In4BSb5 (Cm), neutral Sb vacancy (next to 4 In), 30-atom cell, from the pure elements by r²SCAN -> defect formation energy 2.27 eV
Rh6SrGeAs3 (No. 187), neutral As_Rh defect (12-fold site), 33-site supercell, all Δμ = 0 relative to the elemental phases by BEEF-vdW (remark: doubtful: it includes the strain energy of another functional's geometry) -> defect formation energy 2.42 eV
NbHf2S3Te3 (No. 156), Bi_Te defect (site 2 of 3), substituted fraction x = 1/12 by HSE06+D3(BJ) (remark: doubtful: it includes the strain energy of another functional's geometry) -> substitution energy E_sub 1.34 eV
Ag3AuSc2 (No. 99), W_Sc defect (next to 9 Ag and 1 Au), substituted fraction x = 1/8 by r²SCAN -> unit cell dimension a 3.512 angstrom, length of lattice vector c 8.831 angstrom, average distance from the dopant site to its 10 nearest neighbors 2.854 angstrom, volumetric strain based on volume per atom -1.782 %
BiZnPd6 (No. 123), Mg_Bi defect, substituted fraction x = 1/4 by r²SCAN -> substitution energy E_sub -0.70 eV
ε-HFeO2 (Pmn21) by r²SCAN -> largest atomic spin magnetic moment 4.193 Bohr magnetons; vs measured: HFeO2 (α (goethite), Pnma): ordered moment 4 μB (for Fe)
Ba2Se3S (No. 1), neutral V_Se defect (site 2 of 3), 36-site supercell, all Δμ = 0 relative to the elemental phases by HSE06 (remark: doubtful: it includes the strain energy of another functional's geometry) -> defect formation energy 0.81 eV
W5Ta3 (No. 229), Zr_Ta defect, substituted fraction x = 1/12 by HSE06 -> DOS near E_F (about ±0.4 eV) 0.539 states/eV per atom
Y2Mg6Ca (No. 191) by rVV10 (remark: doubtful: it includes the strain energy of another functional's geometry) -> formation enthalpy -0.06 eV per atom
CaMg14Zr (P4/mmm), neutral Ca-on-Mg antisite (site 4 of 5), 32-atom cell by r2SCAN-L -> DOS near E_F (about ±0.4 eV) 0.594 states/eV per atom
CaH4O2Cl2 (No. 12) by PBEsol -> V/N 16.4 Å3/atom; vs measured: CaH4O2Cl2 (Pbcn): volume 14.76 Å³/atom (diffraction)
HfS2Br2, sheet by PBEsol -> E_vac − E_CBM 4.29 eV
BS2 (No. 14) by r2SCAN+D3(BJ) -> formation enthalpy -0.53 eV per atom
CsKMgPb (P21/m), Li substituting for Mg, 1 in 8 by HSE06 (remark: doubtful) -> calculated gap between the highest occupied and lowest unoccupied levels 0.195 eV
TiZr2HfN4(110) surface (No. 99), 11.2 Å thick by optB88-vdW -> electron work function 2.73 eV
Ag4La5(010) surface (No. 12), 4.0 Å thick by r2SCAN+D3(BJ)+SOC -> electron work function 2.67 eV
Sb2S2Te (No. 160), freestanding sheet, 2 layers thick by PBEsol+D3(BJ) (remark: doubtful) -> ionization energy 4.20 eV
SnMgSi2O6(001) surface (No. 15), 5.1 Å thick by LDA -> ionization energy 6.98 eV
Ge2SeTe (No. 11), freestanding sheet, 1L by GW (G₀W₀@r2SCAN) -> calculated VBM–CBM gap 0.92 eV
Ru3TiP2(010) surface (No. 26), 20.4 Å thick by rMS-RPBEl -> electron work function 3.77 eV
Sr7H12Br2 (P-6), neutral Br vacancy (23-fold site), 63-atom cell by HSE06 -> calculated maximum gap around the Fermi energy 2.712 eV, calculated gap between the highest occupied and lowest unoccupied levels 1.089 eV, net spin magnetic moment per cell 1 Bohr magnetons, largest atomic spin magnetic moment 0.013 Bohr magnetons
ScZr2P (Cmcm), Sb substituting for P, 1 in 6 by MS-PBEl (remark: doubtful: it includes the strain energy of another functional's geometry) -> substitution energy E_sub 1.52 eV
NiCu5 (Amm2), neutral Cu vacancy (site 1 of 5), 36-atom cell by HSE06 -> DOS near E_F (about ±0.4 eV) 0.294 states/eV per atom
TaAlSe3S (No. 12) by rev-vdW-DF2 -> DOS near E_F (about ±0.4 eV) 0.205 states/eV per atom
gamma-WO3, Ga_W defect (site 1 of 2), substituted fraction x = 1/8 by HSE06 -> calculated gap between the highest occupied and lowest unoccupied levels 1.453 eV, net spin magnetic moment per cell 3 Bohr magnetons, largest atomic spin magnetic moment 0.806 Bohr magnetons
ScYN2 (No. 25) by HSE06 -> calculated maximum gap around the Fermi energy 1.067 eV, calculated gap between the highest occupied and lowest unoccupied levels 1.067 eV
Ga2In2PAs3 (No. 38), Ti_In defect, substituted fraction x = 1/8 by HSE06 -> calculated maximum gap around the Fermi energy 1.096 eV, calculated gap between the highest occupied and lowest unoccupied levels 1.096 eV, net spin magnetic moment per cell 1 Bohr magnetons, largest atomic spin magnetic moment 0.873 Bohr magnetons
Ba2HfMoO6 (Fm-3m) by r²SCAN -> DOS near E_F (about ±0.4 eV) 0.280 states/eV per atom, spin polarization near the Fermi level 99.30 %, largest atomic spin magnetic moment 1.236 Bohr magnetons
Au2Pd3Pt (No. 123) by r2SCAN+SOC -> formation enthalpy -0.07 eV per atom
tetragonal NbKO3 by DD-r2SCANH -> calculated maximum gap around the Fermi energy 3.369 eV, calculated gap between the highest occupied and lowest unoccupied levels 3.369 eV
In3BiTe6 (No. 11), freestanding sheet, 1L by v2-sregTM -> E_vac − E_CBM 4.25 eV
inverse trirutile Cr2TeO6(001) surface, 18.3 Å thick by HSE06 -> surface formation energy 2.08 J m⁻²